When a neutral Ge-on-Si antisite defect (Ge_Si) in HfGe₃Si₂N₈ [C2/m, No. 12] (28-atom cell, μi = μi(pure element)) is calculated with GGA-PBEsol, the energy of formation is 2.35 eV.
When a (100) film of Y2Zn2Al (about 10 Å thick (on the ordered crystal's own axes), with Gd for the outermost Y) is calculated with GGA-PBEsol, the density of states within about 0.2 eV of the Fermi energy is 1.127 states/eV per atom, the DOS spin polarization near EF is -22.39 % and the max. atomic spin moment ms is 7.062 Bohr magnetons.
We ran r²SCAN-L on the (101̄1) surface of intermetallic Cu₃Al₂ [R3̄m, No. 166] (9.3 Å thin film) (remark: doubtful: it includes the strain energy of another functional's geometry) and found that its γ_surf is 1.28 J/m².
We ran LAK on Mg₆SeSTe₄ [Cm, No. 8] and found that its hole eff. mass (directional harmonic avg.) is 0.740 m_e.
We ran r²SCAN on MgZr₃Pt₂PdIn₂ [Amm2, No. 38] and found that its formation energy from the elements is -0.83 eV per atom.
In the lab, TaS2 (P-3m1) shows a work function of 5.2 eV. We ran vdW-DF-cx on a two-dimensional crystal of 1T-tantalum disulfide (2-layer-thick film) and found that its work function is 5.24 eV.
When a Pt substitutional on Pd (Pt_Pd) in ruthenium palladium phosphide RuPdP [F4̄3m, No. 216] (substituted fraction x = 1/8) is calculated with r²SCAN, the unit-cell edge length a is 5.564 Å, the average nearest-neighbor distance at the 4-coordinate dopant site is 2.402 Å and the relative change in mean atomic volume is 0.097 %.
When a Lu substitutional on Sc (Lu_Sc) in lanthanum scandium oxide LaSc₂O₄ [I4₁/amd, No. 141] (substituted fraction x = 1/8) is calculated with r²SCAN, the density of states within about 0.4 eV of the Fermi energy is 0.393 states/eV per atom.
We ran r²SCAN on a neutral Cd-on-Ga antisite defect (Cd_Ga) in copper cadmium gallium sulfide CuCd₂GaS₄ [Cm, No. 8] (cell size N_atoms = 32) and found that its average displacement of first-nearest-neighbor atoms away from the defect site is 0.181 Å and its largest displacement of a host atom is 0.226 Å.
When a Sr substitutional on Ba (Sr_Ba) (next to 2 Pt and 1 S) in barium platinum sulfide Ba₈Pt₃S [R3̄m, No. 166] (x_Sr = 3.12%) is calculated with r²SCAN, the density of states within about 0.4 eV of the Fermi energy is 0.714 states/eV per atom.
When Ga3B4P7 [I-4m2] is calculated with MS0 (remark: doubtful: it includes the strain energy of another functional's geometry), the formation energy from the elements is -0.28 eV per atom.
When a Zr substitutional on Sr (Zr_Sr) in intermetallic SrZn₅ [P6/mmm, No. 191] (substituted fraction x = 1/6) is calculated with GGA-PBEsol, the density of states within about 0.4 eV of the Fermi energy is 0.380 states/eV per atom.